First-principles data

formula, space group, system, functional, result, measured
Hf₃Zr₂N₅, No. 166, "V(N)⁰ defect (site 1 of 3), supercell size: 30 atoms", DFT (PBEsol), average DOS within approximately ±0.4 eV of the Fermi level 0.316 states/eV per atom, -
Ta₂BP, No. 166, "Cᵢ⁰ defect, supercell size: 28 atoms", r2SCAN meta-GGA, average DOS within approximately ±0.4 eV of the Fermi level 0.331 states/eV per atom, -
MoAl5, C2/c, "Ge substituting for Al (next to 10 Al and 2 Mo), 1 in 30", r2SCAN meta-GGA, average DOS within approximately ±0.4 eV of the Fermi level 0.265 states/eV per atom, -
PtTe, No. 166, "Sb(Te) defect, sublattice concentration 1/14", DFT-LDA, average DOS within approximately ±0.4 eV of the Fermi level 0.455 states/eV per atom, -
HfVO₄, No. 109, -, r2SCAN meta-GGA, average DOS within approximately ±0.4 eV of the Fermi level 0.263 states/eV per atom; spin polarisation in the vicinity of the Fermi level 99.94 %; highest spin magnetic moment among all atomic sites 1.041 Bohr magnetons, -
TaNbCN, No. 156, "C(N)⁰ defect, supercell size: 36 atoms", DFT (PBE), average DOS within approximately ±0.4 eV of the Fermi level 0.543 states/eV per atom, -
HfZr4Se10, R-3m, "neutral Se vacancy (site 2 of 5), 45-atom cell", DFT (PBEsol), average DOS within approximately ±0.4 eV of the Fermi level 0.370 states/eV per atom, -
MgB2Si2, Pnnm, "N substituting for Si, 25% N", DFT-LDA, average DOS within approximately ±0.4 eV of the Fermi level 0.299 states/eV per atom, -
cementite (Fe₃C), No. 62, -, DFT (PBE), average DOS within approximately ±0.4 eV of the Fermi level 0.867 states/eV per atom; spin polarisation in the vicinity of the Fermi level -16.17 %; highest spin magnetic moment among all atomic sites 1.856 Bohr magnetons, -
ZrN, No. 71, -, DFT (PBEsol), average DOS within approximately ±0.4 eV of the Fermi level 0.325 states/eV per atom; direction-averaged ωp 8.896 eV; orientationally averaged ρλ figure of merit 6.623 10⁻¹⁶ Ω m², "ZrN (Fm-3m): plasma energy = 8.07 eV (film, 295 K, Drude-Lorentz fit to published optical spectra)"
κ-Hf₉W₄S, -, "Sᵢ⁰ defect, supercell size: 28 atoms", PBE+rVV10L, average DOS within approximately ±0.4 eV of the Fermi level 0.783 states/eV per atom, -
NbTi₃C₂Si₂, No. 25, "V(Ti)⁰ defect (site 1 of 3), supercell size: 32 atoms", DFT (PBEsol), average DOS within approximately ±0.4 eV of the Fermi level 0.652 states/eV per atom, -